Task: estimate the BLYP result for rock-salt RbCl.
Answer: lattice constant a 6.810 Å
Experiment gives it a = 6.57 Å (NaCl structure).

Task: estimate the r2SCAN+D3 result for LaV₂Al₂₀ intermetallic (Fd3̄m).
Answer: lattice constant a 14.404 Å
Experimentally, it has a = 14.622 Å (diffraction).